Calculated properties

crystal; symmetry; system; method; remark; result; expt.
K2WO4 (potassium tungstate); #12; +1.6% biaxial strain in the (001) plane; r²SCAN; -; "directional harmonic mean hole mass ⟨1/m_h*⟩⁻¹ 3.346 m₀; strain energy 1.856 meV atom⁻¹; average in-plane stress (tensile positive) 0.989 GPa"; -
GaTe; -; sheet, +4% uniaxial strain in its plane, at right angles to a shortest lattice vector; GGA-PBEsol; -; valence band maximum below the vacuum level 5.21 eV; -
zinc blende gallium phosphide; -; -; AM05; -; mean atomic volume 20.5 Å³/atom; volume 20.24 Å³/atom (diffraction)
Ga6AlN7; C2/m; -; SevenNet-l3i5 (machine-learned potential); without LO-TO splitting; highest phonon wavenumber at q = 0 (without LO–TO splitting) 620 1/cm; -
WMoS2Se2; P-6m2; at 6 GPa; SevenNet-l3i5+D3(BJ) (machine-learned potential); -; lowest zone-centre optic mode frequency (negative when imaginary) 27.28 1/cm; -
InScO3; #194; on the lattice of ScGaO3; r²SCAN; -; directional harmonic mean hole mass ⟨1/m_h*⟩⁻¹ 1.259 m₀; -
ordered SrZr0.5Ti0.5O3; #225; -; GLLB-SC; -; calculated E_g^dir 4.844 eV; -
Al2AsSb; R3m; at 2 GPa; PET-OMat-S (machine-learned potential); -; "Hill-averaged shear modulus G_H 31.66 GPa; Young's modulus (Voigt–Reuss–Hill average) 81.63 GPa; elastic stiffness c11 111.2 GPa; elastic stiffness c12 42.23 GPa; elastic stiffness c13 37.67 GPa; elastic stiffness c33 123.4 GPa"; -
ordered W0.5Mo0.5S0.5Te1.5; #44; -; GGA-PBEsol; -; calculated E_g^dir 0.410 eV; -
Al4Ir2Ru2Mo; #156; -1.5% uniaxial strain along [0001]; CHGNet 0.3.0 (machine-learned potential); -; mean atomic volume 17.3 Å³/atom; -
ordered BaZr0.5Ti0.5O3; #38; +2% biaxial strain in the (001) plane; GGA-PBEsol; -; mean atomic volume 14.3 Å³/atom; -
C14 Laves phase TiFe2; P63/mmc; -; rSCAN; doubtful; calculated band gap 0.00 eV; -
NbTaV2Si4; Pmmm; at 4 GPa; GGA-PBEsol; -; "d_max from V to its first coordination shell 2.938 Å; volumetric change -2.121 %"; -
SnMoSi; #153; -1% biaxial strain in the (0001) plane; GGA-PBEsol; without LO-TO splitting; highest phonon wavenumber at q = 0 (without LO–TO splitting) 337 1/cm; -
ordered Zr0.5Hf0.5Si; #47; -; LDA; -; "density of electronic states g(E) within roughly 0.2 eV on either side of the Fermi level 0.447 states/eV per atom; average band velocity magnitude at E_F 4.366 10⁵ m/s"; -
Ca2CoGe3; P6/mmm; -; GGA-PBE; -; enthalpy of formation 0.31 eV atom⁻¹; -
As; Pm-3m; -; GGA-PBE; -; mean atomic volume 20.4 Å³/atom; As (R-3m): volume 21.52 Å³/atom (299 K, diffraction)
ordered WGe0.5Si0.5Te4; #47; -; GGA-PBEsol; -; density of electronic states g(E) within roughly 0.4 eV on either side of the Fermi level 0.849 states/eV per atom; -
ordered PbHf0.5Ti0.5O3; #25; -; r²SCAN0; -; calculated band gap 4.70 eV; -
AlB2P2As; P3m1; +3% biaxial strain in the (10-10) plane, other dimensions held; MACE-MPA-0 (machine-learned potential); -; "strain energy 14.88 meV atom⁻¹; average in-plane stress (tensile positive) 4.929 GPa"; -
ordered Hf0.25Zr0.5Ti0.25O2; #10; +2% biaxial strain in the (001) plane; PBE0; -; calculated E_g^dir 4.746 eV; -
AgYTe2; #113; -; PET-OMat-S (machine-learned potential); -; enthalpy of formation -0.94 eV atom⁻¹; -
TiO2-II; Pbcn; +0.5% uniaxial strain along [001]; r²SCAN; without LO-TO splitting; highest phonon wavenumber at q = 0 (without LO–TO splitting) 821 1/cm; unstrained TiO2 (rutile, P42/mnm): highest zone-centre phonon 826 cm⁻¹ (B2g, highest Raman-active mode)
TiN; P63/mmc; -; r²SCAN; doubtful; average band velocity magnitude at E_F 3.788 10⁵ m/s; -